LDA gives Fe2ZrSi2 (I4/mmm, #139) (-2.4% (001) biaxial strain) a density of states within about 0.2 eV of the Fermi level of 0.996 states/eV per atom.

PBE predicts that MnTe (P63/mmc, #194) (+3% (11-20) biaxial strain) (remark: doubtful) has a density of states within about 0.2 eV of the Fermi level of 0.238 states/eV per atom.

In the lab, unstrained LaCrGe3 (hexagonal perovskite, P63/mmc) shows an ordered moment of 1.4 μB (for Cr, 5 K, neutron powder diffraction). PW91 predicts that LaCrGe3 (P63/mmc, #194) (-2% (0001) biaxial strain) has a density of states within about 0.2 eV of the Fermi level of 0.354 states/eV per atom, a spin polarisation near the Fermi level of -48.54 % and a largest spin moment on one atom of 1.711 μB.

LDA predicts that CdAlS2F (P4/mmm, #123) (keeping the PbAlS2F lattice) has a density of states within about 0.2 eV of the Fermi level of 0.199 states/eV per atom, a shear modulus (Hill average) of 38.69 GPa, a Young's modulus (Hill average) of 98.47 GPa, an elastic constant C11 of 132.7 GPa, an elastic constant C12 of 70.79 GPa and an elastic constant C13 of 19.16 GPa.

PW91 gives TaSiC2 (P3m1) a density of states within about 0.2 eV of the Fermi level of 0.286 states/eV per atom.

MS2 predicts that Heusler TaRu2Al (Fm-3m) (at 15 GPa) has a density of states within about 0.2 eV of the Fermi level of 0.036 states/eV per atom.

LDA predicts that CeCu2Ge2 (I4/mmm, #139) (remark: doubtful) has a density of states within about 0.2 eV of the Fermi level of 1.109 states/eV per atom and a spin polarisation near the Fermi level of 63.13 %.

PBEsol predicts that RuSi2 (Fm-3m, #225) (keeping the NiSi2 lattice) has a density of states within about 0.2 eV of the Fermi level of 0.618 states/eV per atom and a mean Fermi velocity of 6.284 10⁵ m/s.

PBE predicts that PtNi3 (C2/m) (+2% uniaxial strain along [010], other dimensions held) has a density of states within about 0.2 eV of the Fermi level of 1.642 states/eV per atom, a spin polarisation near the Fermi level of -69.98 %, a largest spin moment on one atom of 0.708 μB, an energy relative to the unstrained cell of 4.340 meV/atom and a uniaxial stress, positive in tension of 5.772 GPa.

LAK predicts that Nb6CdIn (Pm-3, #200) has a density of states within about 0.2 eV of the Fermi level of 1.256 states/eV per atom.

PBEsol gives Fe3GaBi (R-3m, #166) a density of states within about 0.2 eV of the Fermi level of 0.598 states/eV per atom, a spin polarisation near the Fermi level of 4.78 % and a largest spin moment on one atom of 2.156 μB.

LDA predicts that ZrTiS2Se2 (Pm) (-1.2% biaxial strain in the (100) plane) has a density of states within about 0.2 eV of the Fermi level of 0.177 states/eV per atom.

When RuAl (Pm-3m) is measured, the shear modulus is 106 GPa (polycrystal, experimental column of Table 8) and the Young's modulus is 267 GPa (B2). revPBE predicts that CsCl-type RuAl has a density of states within about 0.2 eV of the Fermi level of 0.831 states/eV per atom, a mean Fermi velocity of 5.330 10⁵ m/s, a shear modulus (Hill average) of 105.1 GPa, a Young's modulus (Hill average) of 267.6 GPa, an elastic constant C11 of 305.3 GPa and an elastic constant C12 of 141.9 GPa.

PBE predicts that Li2NF (P-6m2, #187) (at 15 gigapascals) has a density of states within about 0.2 eV of the Fermi level of 0.094 states/eV per atom.

PBEsol predicts that PdAuAl4 (R-3m) (at 7.5 GPa) has a density of states within about 0.2 eV of the Fermi level of 0.332 states/eV per atom.

SCAN gives TaNb2C3 (Immm) a density of states within about 0.2 eV of the Fermi level of 0.312 states/eV per atom.

r²SCAN predicts that TiNbO4 (Cmmm, #65) (+3% [001] uniaxial strain) has a density of states within about 0.2 eV of the Fermi level of 0.661 states/eV per atom.

PBEsol gives TaTiSi2 (Cmmm, #65) a density of states within about 0.2 eV of the Fermi level of 0.502 states/eV per atom.

r²SCAN predicts that TiHf2TaSi4 (Pmmm, #47) has a density of states within about 0.2 eV of the Fermi level of 0.487 states/eV per atom.

In experiments on unstrained FeBr2 (CdI2-type, P-3m1), the ordered moment is 4.4 μB (for Fe). r²SCAN+rVV10 predicts that CdI2-type FeBr2 (-2% [11-20] uniaxial strain) has a density of states within about 0.2 eV of the Fermi level of 0.787 states/eV per atom, a mean Fermi velocity of 1.603 10⁵ m/s, a spin polarisation near the Fermi level of -100 % and a largest spin moment on one atom of 3.573 μB.

optB88-vdW predicts that MnRhB2P2 (Pm) has a density of states within about 0.2 eV of the Fermi level of 0.384 states/eV per atom, a spin polarisation near the Fermi level of 15.49 % and a largest spin moment on one atom of 1.621 μB.

r²SCAN predicts that Sr2RuNbO6 (I4/m) (-0.75% biaxial strain in the (001) plane) has a density of states within about 0.2 eV of the Fermi level of 0.283 states/eV per atom, a spin polarisation near the Fermi level of -99.77 % and a largest spin moment on one atom of 0.619 μB.

PBE+D3 predicts that Zn3PSb (Pmm2) has a density of states within about 0.2 eV of the Fermi level of 0.169 states/eV per atom.

WC gives MnFeCo6 (P4/mmm, #123) a density of states within about 0.2 eV of the Fermi level of 1.550 states/eV per atom, a spin polarisation near the Fermi level of -13.19 % and a largest spin moment on one atom of 2.514 μB.